crystal & space group & system & observed & theory & remark & volume [Å³/atom] \\
\hline
Mo2CoSi2 & C2/m & - & - & DFT (PBEsol) & - & 13.0 \\
Rh2RuAl4 & R3m & - & - & r2SCAN meta-GGA & - & 14.4 \\
PoAsBr & P3m1 & - & - & rev-vdW-DF2 & - & 29.4 \\
BiPd6La & P4/mmm & - & - & MACE-MPA-0 (machine-learned potential) & - & 18.4 \\
CuY3Se6 & P-1 & - & - & DFT (PBEsol) & - & 24.0 \\
Pd2TiZr & P4/mmm & (001) plane strained biaxially by -0.5% & - & r2SCAN meta-GGA & - & 16.9 \\
Xe & Im-3m & P = 1.5 GPa & - & DFT-LDA & - & 44.1 \\
Li2GeO3 & Cmc21 & - & volume = 10.66 Å³/atom (diffraction) & MACE-MPA-0 (machine-learned potential) & - & 11.1 \\
Al5MoRh4 & P4/mmm & - & - & DFT-LDA & doubtful & 13.2 \\
NiNbTiSi3 & Amm2 & - & - & DFT (PBEsol) & - & 13.8 \\
MoBaSe3 & P63/mmc & P = 2 GPa & - & r2SCAN meta-GGA & - & 25.3 \\
GeSi6C3 & R3m & - & - & rev-vdW-DF2 & - & 14.3 \\
Ni6PdIr2Fe3 & Pmm2 & - & - & MACE-MPA-0 (machine-learned potential) & - & 12.3 \\
NbRu5NiAl5 & I-4m2 & - & - & SevenNet-l3i5 (machine-learned potential) & - & 13.9 \\
Hf2Nb7C6 & P1 & - & - & r2SCAN meta-GGA & - & 13.3 \\
In3Sc2B2N7 & I4mm & - & - & PET-OMat-S (machine-learned potential) & - & 11.5 \\
Hg3AsI3 & Pm & - & - & DFT (PBEsol) & - & 36.5 \\
Hf3Ti2Se9Te & P3m1 & - & - & rev-vdW-DF2 & - & 24.1 \\
SnSb2O6 & C2/c & (001) plane strained biaxially by -0.8% & - & SOGGA11 & - & 13.2 \\
Al2In4N5Sb & P3m1 & - & - & vdW-DF3-opt2 & - & 16.3 \\
Al3In2P5 & R3m & - & - & DFT (PBEsol) & - & 22.3 \\
In2Sr3O6 & I4/mmm & (001) plane strained biaxially by +1.5% & - & r2SCAN meta-GGA & - & 16.1 \\
C5H4As2O3Se2 & P-1 & P = 2 GPa & - & rVV10 & - & 13.5 \\
SnTiS2Se2 & Cm & uniaxial strain ∥ [010]: -0.8% & - & rVV10 & - & 23.8 \\
Rh2PuSi2 & I4/mmm & (100) plane strained biaxially by +2% & - & DFT (PBEsol) & not the ground state & 16.4 \\
AlYCO & P63mc & - & - & r2SCAN meta-GGA & - & 13.4 \\
TaRu & P4/nmm & - & TaRu (P4/mmm): volume = 15.96 Å³/atom (diffraction) & r2SCAN meta-GGA & - & 16.0 \\
Be2GeSiBi4 & I-4 & - & - & r2SCAN meta-GGA & - & 27.6 \\
Cr3TiC2N2 & C2/m & - & - & HSE06 hybrid DFT & - & 8.4 \\
MgGeP2 & I-42d & - & - & MS2 & - & 22.0 \\
M'-TaLuO4 & - & - & volume = 11.92 Å³/atom (diffraction) & r2SCAN meta-GGA & - & 12.0 \\
CdO & P63mc & - & CdO (Fm-3m): volume = 12.95 Å³/atom (diffraction) & DFT (PBEsol) & - & 16.3 \\